First-principles data

Compound & Space group & Case & Functional & Result & expt. \\
\hline
L10 NiCo & P4/mmm, tetragonal & at 5 GPa & DFT (PBEsol) & average DOS within approximately ±0.2 eV of the Fermi level 1.060 states/eV per atom; avg. Fermi velocity v$_F$ 3.492 10⁵ m/s; degree of spin polarisation around E$_F$ -73.25 %; largest local magnetic moment (spin contribution) 1.737 μB & NiCo (alloy, Fm-3m) at ambient pressure: ordered moment 1.8 μB (for Co, neutron diffuse scattering) \\
Al3N2P & P3m1 & - & optB86b-vdW & calculated energy band gap 0.00 eV & - \\
CdCl2-type NiCl$_2$ & - & - & DFT (LDA) & cell volume per atom 18.0 Å³ per atom & volume 20.31 Å³/atom (diffraction) \\
PrCd$_3$ & R-3m, rhombohedral & +2% biaxial strain in the (0001) plane, other dimensions held & PET-OMat-S (machine-learned potential) & strain energy per atom 6.690 meV per atom; direction-averaged in-plane stress σ$_{ip}$ (positive for tension) 2.030 GPa & - \\